* triclinic C22H4F8O2 [#2], at p = 2 GPa: r2SCAN+D3(BJ) volume 9.5 Å³/atom; vs experiment: C22H4F8O2 (P-1) at ambient pressure: volume = 11.08 Å³/atom (296 K, diffraction)
* orthorhombic Co2FeMn3Ni6 [#25], -1% (001) biaxial strain: HSE06 hybrid DFT density of states within about 0.4 eV of the Fermi level 0.343 states/eV per atom, spin polarisation near the Fermi level -47.22 %, largest spin moment on one atom 3.724 μB
* monoclinic Pb8S5Se3 [#12], C2/m site ordering, fraction of unlike pairs = 38%: DFT (PBEsol) formation energy -0.54 eV/atom
* tetragonal Al4CoNiRu2 [#99]: r2SCAN+rVV10 density of states within about 0.2 eV of the Fermi level 0.520 states/eV per atom
* monoclinic C4H9NO4Se [#7], at p = 3 GPa: r2SCAN+D3(BJ) hole mass (harmonic mean over directions) 1.514 m_e
* hexagonal As2Cs5K [#187]: DFT (PBEsol) formation energy -0.30 eV/atom
* rhombohedral CrN5Zr4 [#166], +3.6% strain along [0001], no Poisson relaxation: DFT (PBEsol) (remark: doubtful) density of states within about 0.2 eV of the Fermi level 0.308 states/eV per atom, largest spin moment on one atom 2.207 μB, energy relative to the unstrained cell 17.66 meV/atom
* Ge3Si2C [P3m1], -3% uniaxial strain along [0001]: r2SCAN-L density of states within about 0.4 eV of the Fermi level 0.102 states/eV per atom